Calculated properties

Compound & Symmetry & Case & Method & Remark & Result & observed \\
\hline
orthorhombic Ni2CoTa & Amm2 & - & TM & - & density of states within about 0.2 eV of the Fermi level 0.388 states/eV per atom & - \\
orthorhombic Co2MnB4 & Immm & ↑↓↑↓ spin order & DFT-PBEsol & - & volume 7 Å³/atom & - \\
trigonal NbHf2Se2Te4 & P3m1 & +4.5% equibiaxial strain in (0001), other strain components zero & HSE06+D3(BJ) & - & density of states within about 0.2 eV of the Fermi level 0.220 states/eV per atom & - \\
tetragonal NbCrF6 & P4/mmm & magnetic ordering: ferromagnetic & mBEEF & - & volume 16 Å³/atom & NbCrF6 (I4/mmm): volume = 16.22 Å³/atom (293 K, diffraction) \\
TiPt2S2Se4 & P3m1 & at 1.5 GPa & HSE06+D3(BJ) & - & volume 19 Å³/atom & - \\
hexagonal Mn3Sn & P63/mmc & - & DFT-HSE06 & doubtful: it includes the strain energy of another functional's geometry & formation energy 0.0 eV/atom & - \\
tetragonal Ni4GeSi & P4/mmm & - & PBEsol+DMFT & - & largest lasting moment of a d shell in the paramagnet 0.031 μB; largest instantaneous moment of a d shell 0.987 μB; mass enhancement of the quasiparticles 1.222 & - \\
tetragonal CoVBaP2 & I-4m2 & 6 GPa & DFT-PBEsol & - & volume 17 Å³/atom & - \\
hcp Fe & P63/mmc & +1% uniaxial strain along [1-100] & HSEsol & - & calculated band gap 0.0 eV & unstrained Fe (phase not stated): band gap = 0 eV (a metal, no gap) \\
tetragonal In2Er2La2O & I4/mmm & - & DFT-PBEsol & - & net magnetic moment 0.7 μB/atom & - \\
trigonal Tl4Fe3Mn2 & P-3m1 & 12 GPa & DFT-r2SCAN & - & volume 16 Å³/atom & - \\
monoclinic Al7N2P2As3 & Cm & - & DFT-HSE06 & - & formation energy -0.7 eV/atom & - \\
tetragonal Ag5F4Br & I4/m & - & PET-MAD-S 1.6 (machine-learned potential) & - & volume 16 Å³/atom & - \\
Cd3SnSe2Te2 & R3m & - & PET-MAD-S 1.6 (machine-learned potential) & - & shear modulus (Hill average) 23.11 GPa; Young's modulus (Hill average) 60.49 GPa; elastic constant C11 83.62 GPa; elastic constant C12 38.11 GPa; elastic constant C13 37.68 GPa; elastic constant C33 80.44 GPa & - \\
NiTa2Cl12 & P-1 & - & rVV10 & - & volume 24 Å³/atom & - \\
Ti7Mn2 & C2/m & -1.6% biaxial strain in the (001) plane & DFT-r2SCAN & - & density of states within about 0.2 eV of the Fermi level 0.909 states/eV per atom; energy relative to the unstrained cell 7.052 meV/atom; mean in-plane stress, positive in tension -4.490 GPa & - \\
trigonal Al3Ni5 & P3m1 & ISPIN = 1 & DFT-PBEsol & - & density of states within about 0.4 eV of the Fermi level 1.254 states/eV per atom; energy relative to the ferromagnetic start 13.80 meV per Ni atom & - \\
tetragonal Pt3Fe & P4/mmm & - & HISS & - & net magnetic moment 0.1 μB/atom & Pt3Fe (disordered, Fm-3m): saturation moment per atom = 1 μB (disordered by plastic deformation, 24.9 at.% Fe) \\
orthorhombic AgNi & Pmma & - & r²SCAN+SOC & - & density of states within about 0.2 eV of the Fermi level 0.927 states/eV per atom; largest spin moment on one atom 0.545 μB; largest orbital moment on one atom, in size 0.054 μB & - \\
rhombohedral HfSeI2 & R3m & - & DFT-PBEsol & doubtful: it relaxed to a cell whose proportions differ from the given one's by over 8% & mean electron effective mass 1.14 m_e & - \\
tetragonal CoMn4V4 & I4/mmm & - & DFT-PBEsol & - & calculated band gap 0.0 eV & - \\
PtZr3S6Se2 & R-3m & -0.8% uniaxial strain along [0001] & DFT-HSE06 & - & calculated band gap 1.0 eV & - \\
tetragonal InFe2Hf2 & P4/mbm & in the Ti2Fe2In lattice & DFT-r2SCAN & - & calculated band gap 0.0 eV & - \\
triclinic SbPS2Se2 & P1 & - & TASK & - & hole mass (harmonic mean over directions) 1.313 m_e & - \\
trigonal W3VSe7Te & P3m1 & - & HSE06+D3(BJ) & - & volume 19 Å³/atom & - \\
1T-ZrTe2 & - & uniaxial ε_[1-100] = +1.6%, ε_⊥ = 0 & rev-vdW-DF2 & - & density of states within about 0.2 eV of the Fermi level 0.326 states/eV per atom; mean Fermi velocity 4.475 10⁵ m/s; energy relative to the unstrained cell 1.540 meV/atom; uniaxial stress, positive in tension 1.130 GPa & - \\
rhombohedral ZnGeN2 & R-3m & - & DFT-HSE06 & doubtful & calculated smallest direct gap 0.468 eV & ZnGeN2 (Pna21): band gap = 3.4 eV (vapor-liquid-solid grown, photoluminescence) \\
BaIn2O4 & P21/m & +1.6% biaxial strain in the (100) plane & DFT-r2SCAN & - & mean electron effective mass 0.33 m_e & - \\
monoclinic ScCsH2P2O8 & P2_1/c & uniaxial [100] strain of +1.5% & r²SCAN+D3(BJ) & - & static dielectric constant 8 & - \\
Na3NiO2 & P42/mnm & - & DFT-PBEsol & - & formation energy -1.0 eV/atom & - \\
hexagonal Pb3Si3N8 & P-6 & in the Ge3Si3N8 lattice & DFT-HSE06 & - & calculated smallest direct gap 1.569 eV & - \\
Sr3V2O8 & R-3m & +3% biaxial strain in the (0001) plane & DFT-r2SCAN & - & energy relative to the unstrained cell 9.614 meV/atom; mean in-plane stress, positive in tension 3.691 GPa & - \\